chalcopyrite MgSnAs2 was studied in vdW-DF, where its modulus of rigidity (Hill average) equals 20.92 GPa, its E_VRH equals 53.31 GPa, its C11 equals 58.20 GPa, its C12 equals 29.80 GPa and its C13 equals 30.36 GPa.

Hg2ZnS3 in P3m1, No. 156 (on the lattice of Cd2ZnS3) was studied in PBE (remark: doubtful: the k-mesh, or the interpolation on it, may be too coarse), where its modulus of rigidity (Hill average) equals 17.69 GPa, its E_VRH equals 48.33 GPa, its C11 equals 84.37 GPa, its C12 equals 45.80 GPa, its C13 equals 44.70 GPa and its C33 equals 104.6 GPa.

Ti4AgCu3 in Amm2, No. 38 was studied in EAM (force field) (remark: doubtful: it relaxed to a cell whose proportions differ from the given one's by over 8%), where its modulus of rigidity (Hill average) equals 27.95 GPa and its E_VRH equals 76.47 GPa.

Measurements on SiO2 (P3221) find a Young's modulus of 95.6 GPa (single crystal, Hill average of measured single-crystal constants). Measurements on SiO2 (amorphous, fused silica) find a shear modulus of 31.4 GPa. SiO2 in I41/amd was studied in vdW-DF-C09, where its modulus of rigidity (Hill average) equals 149.8 GPa, its E_VRH equals 368.7 GPa, its C11 equals 493.1 GPa, its C12 equals 105.4 GPa and its C13 equals 135.0 GPa.